Q: What does r²SCAN+rVV10 give for Ga2In2AsP2Sb [P2, no. 3] (+2% biaxial strain in the (100) plane) (remark: doubtful: the gap is so narrow that the bands may be crossed or inverted)?
A: The computed band gap is 0.06 eV.

Task: estimate the rVV10 result for 1T-TaS2 [P-3m1] (+1.2% uniaxial strain along [11-20]) (remark: without LO-TO splitting).
Answer: highest zone-center phonon 358 cm⁻¹
Experiment gives unstrained TaS2 (2H, P63/mmc) a highest zone-centre phonon of 400 cm⁻¹ (Raman spectroscopy).

Q: What does HSE give for InAl2N3 [P-3m1] (+3% uniaxial strain along [1-100], other dimensions held)?
A: The computed smallest direct gap is 3.821 eV.

Q: What does r²SCAN give for t-lanthanum vanadate?
A: The lowest optical phonon at the zone centre (negative if imaginary) is 84.03 cm⁻¹, the mean lattice thermal conductivity at 300 K is 8.113 W/(m K), the lattice thermal conductivity across the c axis at 300 K is 7.196 W/(m K), the lattice thermal conductivity along the c axis at 300 K is 9.947 W/(m K) and the mean lattice thermal conductivity at 300 K with a single isotope of each element is 8.120 W/(m K).

Q: What does GGA-PBEsol give for SnS [I4/m] (remark: doubtful)?
A: The static dielectric constant is 18.2.
Experimentally, SnS (orthorhombic, distorted NaCl, Pnma) has a static permittivity of 32.

Q: What does GGA-PBEsol give for Mg2CdZnTe4 [Cm] (+1.5% uniaxial strain along [010], other dimensions held) (remark: without LO-TO splitting)?
A: The highest zone-center phonon is 258 cm⁻¹.

Q: What does BEEF-vdW give for calcium metaniobate [C2/m, no. 12] (-0.5% biaxial strain in the (001) plane)?
A: The volume is 14.2 Å³ per atom.
Measurements on unstrained CaNb2O6 (Pbcn) find a volume of 12.41 Å³/atom (diffraction).

Task: estimate the MEAM (force field) result for Ni5Pt [P-6m2, no. 187] (-1.5% biaxial strain in the (0001) plane).
Answer: volume 11.7 Å³ per atom